DFT results

Q: What does r²SCAN give for tetragonal Na3SbS4 (space group P-421c)?
A: The mean vibrational wavenumber of the Na sublattice is 124 cm⁻¹, the mean vibrational wavenumber of the Sb sublattice is 163 cm⁻¹ and the mean vibrational wavenumber of the S sublattice is 204 cm⁻¹.

Q: What does r2SCAN+rVV10 give for Ga<sub>2</sub>SrTe<sub>2</sub>Se<sub>2</sub> (space group Cccm)?
A: The mean vibrational wavenumber of the Sr sublattice is 93 cm⁻¹, the mean vibrational wavenumber of the Ga sublattice is 169 cm⁻¹, the mean vibrational wavenumber of the Te sublattice is 106 cm⁻¹ and the mean vibrational wavenumber of the Se sublattice is 135 cm⁻¹.

Task: estimate the r²SCAN result for ScNbIr2Bi2 (space group Pmn21).
Answer: mean vibrational wavenumber of the Sc sublattice 216 cm⁻¹, mean vibrational wavenumber of the Nb sublattice 188 cm⁻¹, mean vibrational wavenumber of the Ir sublattice 126 cm⁻¹ and mean vibrational wavenumber of the Bi sublattice 116 cm⁻¹

Task: estimate the r²SCAN result for KAsO<sub>3</sub> (space group P2<sub>1</sub>2<sub>1</sub>2<sub>1</sub>).
Answer: mean vibrational wavenumber of the K sublattice 113 cm⁻¹, mean vibrational wavenumber of the As sublattice 309 cm⁻¹ and mean vibrational wavenumber of the O sublattice 436 cm⁻¹

Task: estimate the r²SCAN result for the yttrium gold germanide YAuGe (space group P6<sub>3</sub>mc).
Answer: average phonon wavenumber 125 cm⁻¹, T<sub>D</sub> derived from the average phonon frequency 239 K, maximum phonon gap width Δω<sub>max</sub> 0 cm⁻¹, ZPVE 23.2 meV per atom and c<sub>v</sub> at 298 K 0.201 J/g·K
As measured, it has a Debye temperature of 289 K (calorimetric, T^3 term of the low-temperature specific heat).

Task: estimate the r²SCAN result for HgCu<sub>2</sub>SiS<sub>4</sub> (space group I-42m).
Answer: mean vibrational wavenumber of the Cu sublattice 111 cm⁻¹, mean vibrational wavenumber of the Hg sublattice 58 cm⁻¹, mean vibrational wavenumber of the Si sublattice 374 cm⁻¹ and mean vibrational wavenumber of the S sublattice 273 cm⁻¹

Q: What does r2SCAN+U+rVV10 give for FeC2O4·2H2O (space group C2/c)?
A: The mean vibrational wavenumber of the Fe sublattice is 199 cm⁻¹, the mean vibrational wavenumber of the H sublattice is 1691 cm⁻¹, the mean vibrational wavenumber of the C sublattice is 966 cm⁻¹ and the mean vibrational wavenumber of the O sublattice is 483 cm⁻¹.

Q: What does r2SCAN+U give for CaNi2Fe(PO4)3 (space group Imma)?
A: The mean vibrational wavenumber of the Ca sublattice is 144 cm⁻¹, the mean vibrational wavenumber of the Ni sublattice is 225 cm⁻¹, the mean vibrational wavenumber of the Fe sublattice is 265 cm⁻¹, the mean vibrational wavenumber of the P sublattice is 638 cm⁻¹ and the mean vibrational wavenumber of the O sublattice is 520 cm⁻¹.

Q: What does r2SCAN+rVV10 give for Fr<sub>2</sub>AgCmCl<sub>6</sub> (space group Fm-3m)?
A: The mean vibrational wavenumber of the Fr sublattice is 37 cm⁻¹, the mean vibrational wavenumber of the Ag sublattice is 75 cm⁻¹, the average phonon frequency of Cm is 87 cm⁻¹ and the mean vibrational wavenumber of the Cl sublattice is 134 cm⁻¹.

Task: estimate the r²SCAN result for monoclinic Ag<sub>2</sub>CO<sub>3</sub>.
Answer: mean vibrational wavenumber of the Ag sublattice 96 cm⁻¹, mean vibrational wavenumber of the C sublattice 966 cm⁻¹ and mean vibrational wavenumber of the O sublattice 490 cm⁻¹

Task: estimate the r²SCAN result for the calcium bismuth oxide CaBiO<sub>3</sub> (space group R3).
Answer: mean vibrational wavenumber of the Ca sublattice 220 cm⁻¹, mean vibrational wavenumber of the Bi sublattice 126 cm⁻¹ and mean vibrational wavenumber of the O sublattice 347 cm⁻¹

Task: estimate the r2SCAN+rVV10 result for Ba3B2S6 (space group C2/c).
Answer: mean vibrational wavenumber of the Ba sublattice 87 cm⁻¹, mean vibrational wavenumber of the B sublattice 623 cm⁻¹ and mean vibrational wavenumber of the S sublattice 233 cm⁻¹